crystal; symmetry; case; functional; E_vac − EF [eV]; experiment
tetragonal LiPdCu; No. 99; (110) face; r2SCAN meta-GGA; 3.95; -
Hf4BN2; R-3m; (10-17) surface; GGA-PBEsol; 3.99; -
rhombohedral TaNbC2; No. 166; (10-14) face; GGA-PBEsol; 3.76; -
orthorhombic Cu2GeTe2Se; No. 44; (100) face; r2SCAN+rVV10; 5.20; -
Sc2SiTe; R-3m; (10-17) surface; r2SCAN meta-GGA; 4.54; -
tetragonal Ir2ZnSi; No. 123; (101) face; r2SCAN meta-GGA; 4.80; -
orthorhombic Ca3CuSi2; No. 62; (101) face; r2SCAN+rVV10; 2.41; -
orthorhombic Sr2Ni9Sb; No. 65; (010) face; r2SCAN meta-GGA; 2.78; -
cubic LiCu2Si; No. 225; (110) face; r2SCAN meta-GGA; 4.14; -
Nb2CuSi2; P4/mbm; (221) surface; r2SCAN meta-GGA; 4.46; -
monoclinic Th3OsTe2; No. 12; (10-1) face; r2SCAN+rVV10; 3.34; -
LiTi2O4 spinel; -; (310) face; r2SCAN meta-GGA; 3.34; -
monoclinic La6As5Te; No. 12; (10-1) face; r2SCAN+rVV10; 3.20; -
Ba6Au3Sb; P21/m; (10-2) surface; r2SCAN meta-GGA; 2.65; -
NaHgGe; P21/c; (10-2) surface; r2SCAN meta-GGA; 2.96; -
hexagonal Ti2SiN; No. 194; (10-10) face; r2SCAN meta-GGA; 3.60; -
hexagonal Zr2Ni3Si; No. 194; (11-22) face, treated as non-magnetic; r2SCAN meta-GGA; 4.06; -
La4TeS3; R-3m; (01-18) surface; DFT-LDA; 2.62; -
Ti5Ge4; Pnma; (010) surface; r2SCAN meta-GGA; 4.97; -
Sc2OsPb; P4/mmm; (001) surface; r2SCAN meta-GGA; 4.17; -
tetragonal Y2GeO2; No. 139; (100) face; r2SCAN meta-GGA; 3.37; -
MnP-type IrSi; -; (011) face; DFT-LDA; 4.99; IrSi (Pnma): work function 5.08 eV (photoemission in UHV)
orthorhombic Sc3Mn4Ge4; No. 71; (015) face; r2SCAN meta-GGA; 3.88; -
SnTe5; P-3m1; (10-10) surface; r2SCAN+rVV10; 4.62; -